Calculations on Zn2Cd3SSe2Te2 (Cm) with Stillinger-Weber (force field) yield a Voigt–Reuss–Hill shear modulus of 26.71 GPa, a Young's modulus E in the Hill approximation of 69.42 GPa, a highest Γ-point phonon frequency of the simulation cell of 405.4 cm⁻¹, a ΔH_mix relative to Zn5SSe2Te2 (Cm) and Cd5SSe2Te2 (Cm) of 28.21 meV/atom, a polycrystalline Poisson's ratio ν (Hill average) of 0.300 and an aggregate compressional wave velocity VP of 4.093 km s⁻¹. With GFN1-xTB (tight binding), we obtain for gallium monophosphide a V/N of 22.6 Å³/atom. As measured, it has a volume of 20.24 Å³/atom (diffraction). With PBE, we obtain for L10 PdAu (P4/mmm) (remark: doubtful) a DOS near EF (about ±0.2 eV) of 0.665 states/eV per atom. Calculations on a neutral phosphorus monovacancy (VP) (next to 4 Al, 1 Ga and 1 Sc) in tetragonal ScGaAl2P4 (P4/mmm, tetragonal) (biaxial ε∥ = +3% on (001), 32 atoms/cell) with PBE yield a DOS near EF (about ±0.4 eV) of 0.238 states/eV per atom. With HSE06@PBE, we obtain for the (100) face of orthorhombic strontium diiodide (Pnma, orthorhombic) (t_film = 18.9 Å) a VBM depth below vacuum of 6.89 eV. Calculations on the (010) face of FeB-type titanium monosilicide (t_film = 3.6 Å) with PBE yield a work function φ of 4.29 eV. With PBE+D3(BJ), we obtain for a sheet of γ-GaSe (R3m) (1 layer) a VBM depth below vacuum of 5.83 eV. In the lab, GaSe (phase not stated) shows an ionisation energy of 5.4 eV. Calculations on the (110) face of rock salt stannous telluride (Fm-3m, cubic) (t_film = 9.1 Å) with MS2 yield a VBM depth below vacuum of 4.44 eV. Calculations on a neutral Al-on-Ga antisite (next to 3 As and 1 Sb) in Ga2Al3As3Sb2 (P1) (30-atom cell) with r2SCAN0 yield a computed largest spacing between adjacent energy levels near the Fermi level of 2.133 eV and a computed HOMO-LUMO gap of 2.133 eV. With PBEsol, we obtain for rhombohedral ordered AlP0.5As0.5 (R3m, rhombohedral) (biaxial ε∥ = +0.5% in (0001) ∥ {111}_cubic) a unit-cell edge length a of 3.961 angstrom and a c-axis length of 19.29 angstrom. Calculations on the (11-20) face of trigonal TaNbN (P3m1, trigonal) (t_film = 4.6 Å) with PW91 (remark: doubtful: it includes the strain energy of another functional's geometry) yield a surface energy per unit area of 2.74 J/m². Calculations on Sn4Ge4SSe5Te2 (Pm) with rev-vdW-DF2 (remark: doubtful: the cell and its end members may not have kept one structure) yield a ΔH_mix relative to Ge8SSe5Te2 (Pm) and Sn8SSe5Te2 (Pm) of 18.64 meV/atom.